compound, space group, case, theory, result, experimental value
BiMg2O2(PO4), Cmcm, -, HSEsol, volume per atom 12.1 A^3/atom, BiMg2O2(PO4) (Pnma): volume 12.25 Å³/atom (diffraction)
La2NiCrO6, P-1, -, r²SCAN+U, net spin moment 0.40 Bohr magnetons per atom, -
beryllium manganese oxide (Be10Mn3O16), P2/m, -, r²SCAN+U, volume per atom 7.7 A^3/atom, -
lead bismuth vanadium oxide (PbBiVO5), P-1, -, r²SCAN, net spin moment 0.00 Bohr magnetons per atom, -
dichromium phosphide, P-62m, no spin, r²SCAN, calculated band gap 0.00 eV, -
cerium phosphate, P21/m, -, r²SCAN+U, formation enthalpy -3.29 eV per atom, "CePO4 (monoclinic, P21/c): formation enthalpy -1939 kJ/mol"
tantalum beryllium boride (Ta4BeB7), C2, -, r²SCAN, volume per atom 9.3 A^3/atom, -
α-manganese sulfate, -, -, PBEsol+U+V (U and V by linear response), DFT+U+V bandgap Eg (PBEsol functional) 4.94 eV, -
CsHClF, Ima2, -, r²SCAN, density 3.36 g/cc; cohesive energy (E_coh) 3.27 eV per atom, -
Lu2CuPS2, C2, -, r²SCAN, density 6.94 g/cc; formation energy ΔEcp relative to the most competing phases 44 meV/atom; cohesive energy (E_coh) 5.31 eV per atom, -
Rb3Au2, P4/mbm, -, r²SCAN, formation enthalpy -0.25 eV per atom, -
intermetallic ReOs9, R3m, -, r²SCAN, modulus of rigidity (G) 274 GPa; elastic modulus (E) 677 GPa, -
cubic cesium manganese fluoride, Pm-3m, -, r²SCAN, formation enthalpy -2.98 eV per atom, -
Ba3Yb2O5Br, P4/mmm, -, r²SCAN+rVV10, density 6.72 g/cc; formation energy ΔEcp relative to the most competing phases -25 meV/atom; cohesive energy (E_coh) 5.55 eV per atom; Fermi-level density of states 0.87 per eV per atom, -
potassium radium niobium oxide (KRa2Nb3O10), Cmc21, -, HSE06, calculated Eg^dir 4.46 eV; calculated Eg^SOC 3.77 eV; density 6.11 g/cc; formation energy ΔEcp relative to the most competing phases 13 meV/atom, -
FeSeI, I212121, -, "PBE, unrelaxed", PBE average altermagnetic splitting 0.125 eV; maximum altermagnetic spin splitting (PBE) 0.77 eV; largest PBE site magnetic moment 3.06 Bohr magnetons, -